Compound; Space group; System; Theory; Remark; Result; measured
P2Se3; C2/m, monoclinic; -; PET-OMat-S+D3(BJ) (machine-learned potential); -; volume 21.4 A^3/atom; -
Cs2KIrH6; Fm-3m, cubic; (110) slab, d_slab = 9.3 Å; MGGAC; -; ionisation energy 3.61 eV; -
La2Cu2O5; Pbam, orthorhombic; Ca replacing La, substitution level 1/8; r2SCAN; -; "a-axis length 5.443 Å; unit cell dimension b 10.46 Å; c-axis length 3.869 Å; doped-site bond distance d_avg, averaged over the 10 nearest neighbours 2.688 Å; volume change per atom -0.915 %"; -
antiperovskite Mn4N; -; -; HSE06; -; total magnetic moment per atom 3.02 Bohr magnetons per atom; saturation moment per atom 0.24 μB (0 K, magnetization)
ScPoBr; Pmmn, orthorhombic; nanosheet, 2 layers thick; vdW-DF-cx; -; electron affinity χ 4.54 eV; -
orthorhombic perovskite SmRhO3; -; -; PBEsol; -; "a-axis length 5.715 Å; unit cell dimension b 7.659 Å; c-axis length 5.318 Å; mass per unit volume 8.597 g/cc; ⟨dNN⟩ 2.080 Å; shortest interatomic contact 2.019 Å"; a = 5.757, b = 7.708, c = 5.323 Å (294 K, diffraction, on the paper's own axes)
ScMnAl; Imma, orthorhombic; neutral Sc on the Al site, 36 atoms per supercell; r2SCAN; -; "average DOS within approximately ±0.4 eV of the Fermi level 0.921 states/eV per atom; spin polarization near EF -39.14 %; total magnetic moment per cell 28.01 μ_B; maximum spin magnetic moment on a single atom 2.997 μ_B"; -
Heusler HfPd2Sn; -; -; HSE06; -; volume 17.6 A^3/atom; -
NiAs-type PdTe; -; (10-10) slab, d_slab = 7.2 Å; r2SCAN; -; "⟨dNN⟩ 2.734 Å; distance between the top and bottom atomic planes of the slab 5.768 Å; shortest interatomic contact 2.717 Å"; -
Nb2ReWSe8; Cm, monoclinic; -; LDA; doubtful: it includes the strain energy of another functional's geometry; energy of mixing ΔE_mix (reference states: NbReSe4 and NbWSe4, both in space group Pm) -4.229 meV per atom; -
Ba2NiF6; P-3m1, trigonal; -; HSE06; -; incompressibility 74 GPa; -
Zr3Ir4; R-3, rhombohedral; -; PBEsol+SOC; -; average DOS within approximately ±0.4 eV of the Fermi level 0.618 states/eV per atom; -